[DFT-r2SCAN] La2BiO2 [No. 139]: a-axis lattice constant = 4.077 angstrom, cell parameter along the c axis = 14.23 angstrom [experiment: a = 4.084 Å (powder)]
[DFT-PBEsol] TiSb4 [No. 65]: mass density = 6.863 g/cm3, mean distance to the closest neighbouring atom = 2.872 angstrom, a-axis lattice constant = 6.459 angstrom, cell length b = 12.74 angstrom, cell parameter along the c axis = 3.146 angstrom, mean Sb–neighbor distance (2 nearest neighbors) = 2.872 angstrom
[GFN1-xTB (tight binding)] Ga3Al10Zn2P6As9 [No. 1], small pair separation: defect pairing energy (negative when pairing is favourable) = 0.106 eV
[r2SCAN+D3(BJ)-ATM] Ba2Pt3ZnSi4 [P-4m2], neutral Si interstitial, 30-atom cell, from the pure elements (remark: doubtful): defect formation energy = 1.27 eV
[DFT-PBEsol] InBi(101) surface [No. 129], 10.4 Å thin film: WF = 4.00 eV
[r2SCAN+D3(BJ)] Sn2S3Se [P-1], sheet, 2 layers: energy of cleavage = 0.28 J/m²
[PET-OMat-S (machine-learned potential)] Sc4CoAl3 [No. 123], substitutional Ru on the Co site (RuCo), site fraction 1/4 (remark: doubtful: it relaxed to a cell whose proportions differ from the given one's by over 8%): ΔE_sub = -0.53 eV
[DFT-PBEsol] Pt5Ni4Cu [P4/mmm], (110) surface, 7.6 Å film: surface formation energy = 2.38 J/m²
[DFT-HSE06] Sr5Ca2 [C2/m], Hf substituting for Ca, 1 in 8: ΔE_sub = 3.01 eV
[DFT (LDA)] Co3Si [No. 194], substitutional Pb on the Co site (PbCo), site fraction 1/18: average DOS within approximately ±0.4 eV of the Fermi level = 1.351 states/eV per atom
[TM] Ni4ZnO5, (001) surface slab, ~7 Å slab cut parallel to {110} of the cubic parent structure, with Co occupying the outermost Ni sites: magnetic moment = 0.98 μ_B/atom
[DFT-PBEsol] Hg2ZnSTe2 [No. 156], substitutional Cu on the Hg site (CuHg) (next to 4 Te), site fraction 1/8 (remark: doubtful: the moment doesn't fit the electron count, so bands are partly filled on this k-mesh): net spin magnetisation per cell = 0.639 μ_B, maximum local spin moment = 0.083 μ_B
[DFT-HSE06] Au3InSb2 [No. 63]: computed E_g = 0.00 eV
[GFN1-xTB (tight binding)] Nb2MoWSe8 [No. 6] (remark: doubtful: it relaxed to a cell whose proportions differ from the given one's by over 8%): average DOS within approximately ±0.4 eV of the Fermi level = 0.581 states/eV per atom, formation energy referenced to the R3m phases of NbMoSe4 and NbWSe4 = -1.027 meV per atom
[r2SCAN+SOC] CaCuIn(10-10) surface [No. 189], 12.7 Å thin film: WF = 2.83 eV
[MS-PBEl] Rb2LiVF6 [No. 225], substitutional Ti on the vanadium site (Ti_V), site fraction 1/4: DOS spin polarization near E_F = 91.36 %, net spin magnetisation per cell = 7 μ_B, maximum local spin moment = 2.078 μ_B
[DFT-HSE06] Pt2SSe3, sheet: a-axis lattice constant = 6.318 angstrom, cell length b = 7.291 angstrom, thickness d from the bottommost to the topmost atom = 2.679 angstrom
[vdW-DF2] ZrPd6Bi [P4/mmm]: average DOS within approximately ±0.4 eV of the Fermi level = 0.446 states/eV per atom
[DFT-PBEsol] Sc2HfZr2Co2 [P1]: average DOS within approximately ±0.4 eV of the Fermi level = 1.130 states/eV per atom, formation energy referenced to the C2/m phases of Sc2Zr3Co2 and Sc2Hf3Co2 = 0.983 meV per atom
[DFT-HSE06] CdSiSb2, (110) surface slab, roughly 9 angstroms thick, using the ordered phase's crystallographic axes: conduction band minimum below the vacuum level = 4.28 eV
[DFT-PBEsol] Zr3Pd12In [No. 123], substitutional Au on the Pd site (AuPd) (site 3 of 5), site fraction 1/24: average DOS within approximately ±0.4 eV of the Fermi level = 0.121 states/eV per atom
[PBEsol+D3] KNaCd2Sb2(11-20) surface [No. 164], 7.2 Å thin film: conduction band minimum below the vacuum level = 3.89 eV
[DFT-r2SCAN] MgGa2Al2(100) surface [No. 139], 4.1 Å thin film: surface formation energy = 0.83 J/m²
[DFT-PBEsol] YScTe3(010) surface [No. 11], 8.4 Å thin film: surface formation energy = 0.55 J/m²
[DFT-r2SCAN] ZrSiC2 [No. 8]: mass density = 4.614 g/cm3, mean distance to the closest neighbouring atom = 1.967 angstrom, mean Zr–neighbor distance (5 nearest neighbors) = 2.271 angstrom
[SevenNet-l3i5 (machine-learned potential)] AgCd2GaO4 [No. 121]: elastic constant C44 = 29.63 GPa, ν (Hill average) = 0.402, polycrystalline longitudinal elastic wave velocity v_l = 4.472 km s⁻¹, polycrystalline transverse sound velocity = 1.812 km s⁻¹, elastic-constant Debye temperature T_D = 244.7 K
[DFT-r2SCAN] Ca3SnPb2Hg3O6Cl6 [No. 8]: formation energy per atom = -1.73 eV/atom
[DFT-PBEsol] Mg4Mo3WN8 [Imm2]: formation energy per atom = -1.09 eV/atom
[revPBE0] MgGaAlO4 [No. 12], substitutional Ge on the Ga site (GeGa), site fraction 1/6: computed widest DOS gap near the Fermi level E_F = 3.270 eV, computed HOMO-LUMO gap = 1.784 eV, net spin magnetisation per cell = 1 μ_B, maximum local spin moment = 0.241 μ_B
[rVV10] Ga7AlTe3Se5 [No. 156], substitutional Cl on the Se site (ClSe) (site 2 of 5), site fraction 1/15 (remark: doubtful): net spin magnetisation per cell = 0.418 μ_B, maximum local spin moment = 0.036 μ_B
[DFT (LDA)] AgCu4In [No. 216], neutral In monovacancy (VIn), 24-site supercell, all Δμ = 0 relative to the elemental phases (remark: doubtful: it includes the strain energy of another functional's geometry): defect formation energy = 2.20 eV
[DFT-HSE06] CuSiO3 [Pmma], Mg substituting for Si, 25% Mg (remark: not the ground state): computed widest DOS gap near the Fermi level E_F = 1.622 eV, computed HOMO-LUMO gap = 0.461 eV, net spin magnetisation per cell = 2 μ_B, maximum local spin moment = 0.538 μ_B [experiment: undoped CuSiO3 (dehydrated dioptase, R-3): band gap 3.52 eV (powder, 300 K, UV-VIS reflectance)]